Computed values

formula & space group & case & method & remark & ΔHf [eV atom⁻¹] & observed \\
\hline
Ga5BN6 & R3 & - & MACE-MPA-0+D3(BJ) (machine-learned potential) & - & -0.6 & - \\
Fe2Au3Ni3 & P-4m2 & - & SCAN & doubtful: it includes the strain energy of another functional's geometry & 0.0 & - \\
ZrGe3O8 & Cmmm & - & MACE-MPA-0 (machine-learned potential) & - & -2.1 & - \\
fluorite-type platinum dialuminide & Fm-3m & - & PET-MAD-S 1.6 (machine-learned potential) & - & -1.0 & formation enthalpy = -252 kJ/mol (quoted from the de Boer and Pretorius compilations) \\
GeSiO4 & C2 & - & r²SCAN & doubtful: it includes the strain energy of another functional's geometry & -2.4 & - \\
VWN2 & Pmm2 & - & PBEsol & - & -0.9 & - \\
Ru2Co2PtSi10 & R3m & - & MACE-MPA-0 (machine-learned potential) & - & -0.4 & - \\
SnPbGe2 & P-4m2 & - & LAK & - & 0.1 & - \\
Na2TeO & P31m & - & SevenNet-0 (machine-learned potential) & doubtful: it relaxed to a cell whose proportions differ from the given one's by over 8% & -0.9 & - \\
PbPSe3 & - & two-dimensional structure & PBEsol & - & -0.3 & - \\
CsNa2CuS2 & P4mm & - & PET-MAD-S 1.6+D3(BJ) (machine-learned potential) & - & -0.8 & - \\
CuGaW2O8 & P2 & - & PBE & - & -1.8 & - \\